Simulation summary

DFT-r2SCAN gives a free-standing 2D crystal of MoW2S5Se [Cm] (number of layers: 2) (remark: doubtful) an ionization potential of 5.64 eV.
HSE06@PBE gives ordered Ga0.5Al0.5N (11-20) [R3m] (4.7 Å slab) an electron affinity of 3.73 eV.
MEAM (force field) gives Cu2Co3 [Immm] a lowest optical phonon at the zone centre (negative if imaginary) of 107.8 cm⁻¹.
B3LYP gives ordered Al0.25In0.5Ga0.25As [P-42m] (remark: doubtful: it includes the strain energy of another functional's geometry) an energy of mixing from In3GaAs4 and Al3GaAs4 in the P-43m structure of 9.400 meV/atom.
vdW-DF-C09 gives the (100) surface of Co2AgCu4 [C2/m] (5.3 Å film) a work function of 4.70 eV.
DFT-PBE predicts that the (11-20) surface of TiNbCN [R3m] (4.6 Å film) has a density of states within about 0.2 eV of the Fermi level of 0.454 states/eV per atom.
DFT-PBEsol predicts that a neutral Ge vacancy (V_Ge) (site 1 of 3) in ordered WGe0.75Si1.25 [Cm] (36-site supercell) has a density of states within about 0.4 eV of the Fermi level of 0.288 states/eV per atom.
AM05 predicts that a Sb-for-Sn substitution (Sb_Sn) in L12 Sn3La [Pm-3m] (1 out of 24) has a density of states within about 0.4 eV of the Fermi level of 0.572 states/eV per atom.
HSE06@PBE predicts that Na2KSbS4 (001) [I-42m] (11.7 Å slab) has an electron affinity of 3.54 eV.
DFT-PBE predicts that a free-standing 2D crystal of Bi2Te3 has a lattice constant a of 4.423 Å and a height between the outermost atoms of 7.573 Å.
DFT-PBEsol predicts that TaNbW2S7O [Cm] (remark: doubtful: the cell and its end members may not have kept one structure) has an energy of mixing from TaNbW2O8 and TaNbW2S8 in the Cmm2 structure of 45.10 meV/atom.
r2SCAN+SOC gives a neutral S-on-Sb antisite (next to 2 S and 4 Te) in a sheet of Sb4S3Te3 (20-atom cell, from the pure elements) (remark: doubtful: it includes the strain energy of another functional's geometry) a formation energy of 0.94 eV.
DFT-PBE predicts that the (11-20) surface of NiFe [R-3m] (7.6 Å film) has a density of states within about 0.2 eV of the Fermi level of 1.108 states/eV per atom, a spin polarisation near the Fermi level of -63.26 % and a largest spin moment on one atom of 2.937 μB.
DFT-r2SCAN predicts that Sc2O3 (100) [C2/m] (22.5 Å slab) has a mean distance to the nearest neighbour of 2.037 Å, a distance between the film's outermost nuclei of 21.22 Å and a shortest distance between two atoms of 1.990 Å.
DFT-PBEsol predicts that the (001) face of TiO2(B) (12.5 Å slab) has an electron affinity of 4.41 eV. As measured, TiO2 (phase not stated) has an electron affinity of 4 eV.
PBE+D3(BJ) gives a free-standing 2D crystal of ordered TaS0.5Se1.5 [R3m] (1-layer slab) a mean distance to the nearest neighbour of 2.539 Å, a height between the outermost atoms of 3.363 Å and a lattice constant a of 6.812 Å.
DFT-PBE predicts that a free-standing 2D crystal of ordered BiSbTe1.5Se1.5 has a theoretical band gap of 0.46 eV.
DFT-PBEsol predicts that Ir3MnSi4 [R3] has a volume of 12.8 Å³ per atom.
DFT (LDA) predicts that ordered Sn0.25Si0.25Ge0.5O2 [P-1] (remark: doubtful: it includes the strain energy of another functional's geometry) has an energy of mixing from SnSi3O8 and SnGe3O8 in the C2/m structure of 10.34 meV/atom.
DFT-PBEsol predicts that MnVO4 [Cmmm] has a volume of 9.5 Å³ per atom.
WC predicts that MgZn4Te5 [R3m] has a hole mass (harmonic mean over directions) of 0.226 m_e.
BLYP predicts that the (001) surface of delta′-Ti2N [I41/amd] (4.4 Å film) (remark: doubtful: it includes the strain energy of another functional's geometry) has a surface energy of 1.29 J/m².
HSEsol gives a sheet of Sb2S3 [R-3m] (2 layers) an ionization potential of 5.92 eV.
DFT-PBEsol predicts that Ni3Ta [Pmmn] has a lattice constant a of 4.193 Å, a lattice constant b of 5.046 Å, a lattice constant c of 4.493 Å, a density of 12.47 g/cm³, a mean distance to the nearest neighbour of 2.498 Å and a shortest distance between two atoms of 2.489 Å. As measured, it has a = 4.25, b = 5.114, c = 4.542 Å (diffraction, on the paper's own axes).
DFT-PBEsol predicts that the (101) surface of NaMgAs [P4/nmm] (11.2 Å film) has an electron affinity of 4.32 eV.
PET-OMat-S (machine-learned potential) gives a neutral N vacancy (V_N) in Nb3CN2 [P-6m2] (24-site supercell, all Δμ = 0 relative to the elemental phases) a formation energy of 3.85 eV.
DFT (LDA) predicts that a (010) thin film of ordered Sn0.5Ge0.25Si0.25 (film thickness ~8 Å, plane indexed on the ordered lattice, As replacing the outermost Ge atoms) (remark: doubtful) has a density of states within about 0.2 eV of the Fermi level of 0.512 states/eV per atom.
DFT-r2SCAN gives Sn3Ge2Si [P3m1] (remark: doubtful: it includes the strain energy of another functional's geometry) a formation energy of 0.07 eV per atom.
EAM (force field) predicts that Ni4Fe3 (001) [C2/m] (17.4 Å slab) has a surface energy of 1.93 J/m².
DFT (LDA) gives Si2CGe [R3m] a volume of 14.4 Å³ per atom.
DFT-r2SCAN predicts that the (10-10) surface of LaPd2Zn [P63/mmc] (3.8 Å film) (remark: doubtful: it includes the strain energy of another functional's geometry) has a surface energy of 1.44 J/m².
DFT-PBEsol predicts that Ti3WO8 [Cmmm] has a lattice constant a of 6.537 Å, a lattice constant b of 6.653 Å and a lattice constant c of 5.852 Å.